Task: estimate the PBEsol result for CMo<sub>2</sub>N<sub>3</sub>Ta<sub>2</sub> [Pm].
Answer: mean atomic volume 10.3 A^3/atom

Task: estimate the HSE06 result for ordered NaBr<sub>0.2</sub>I<sub>0.8</sub> [I4/mmm].
Answer: calculated minimum direct band gap 4.690 eV

Task: estimate the MS-PBEl result for ordered Cs<sub>0.5</sub>Rb<sub>0.5</sub>O [Imm2].
Answer: hole effective mass (harmonic mean over directions) 2.508 m_0

Measurements on CaCd2Sb2 (P-3m1) at ambient pressure find a = 4.649, c = 7.597 Å (diffraction).
Q: What does r2SCAN give for CaCd<sub>2</sub>Sb<sub>2</sub> [P-3m1] (under an applied pressure of 4 GPa)?
A: The a-axis length is 4.578 Å, the c is 7.386 Å, the mass density is 6.298 g/cc, the avg. NN distance r<sub>NN</sub> is 2.897 Å, the minimum first-shell distance around Cd is 2.833 Å and the longest Cd–X distance (X = first-shell neighbor) is 3.261 Å.

Q: What does PBE0 give for LiZrPdGa [F-43m]?
A: The calculated E<sub>g</sub> is 1.75 eV.

Task: estimate the PBEsol result for La2Mn2O3Te2 [I4/mmm] (-0.8% biaxial strain in the (100) plane) (remark: without LO-TO splitting).
Answer: highest Γ-point phonon frequency 427 cm⁻¹

Task: estimate the PBEsol result for BBiS<sub>4</sub>Sr [C2/m].
Answer: mean atomic volume 22.2 A^3/atom

Task: estimate the PBEsol result for AgAuBaSe<sub>4</sub>Si [C2].
Answer: aggregate compressional wave velocity V<sub>P</sub> 2.867 km s⁻¹, v<sub>t</sub> (polycrystal) 1.369 km s⁻¹ and Debye temperature (elastic) 155.1 K

Q: What does PBEsol give for AsO<sub>5</sub>Ta [P4/nmm]?
A: The ΔE<sub>f</sub> is -2.06 eV/atom.

Q: What does PBEsol give for B<sub>2</sub>Ba<sub>2</sub>CdO<sub>6</sub> [C2/m]?
A: The ε<sub>s</sub> is 12.9.

Experiment gives SrCu5 (P6/mmm) a volume of 16.21 Å³/atom (diffraction).
Task: estimate the PET-OMAD-S (machine-learned potential) result for SrCu5 [F-43m].
Answer: mean atomic volume 14.9 A^3/atom

Q: What does PBEsol give for MoSi<sub>6</sub>TiZr [P2]?
A: The bulk modulus K is 167 GPa.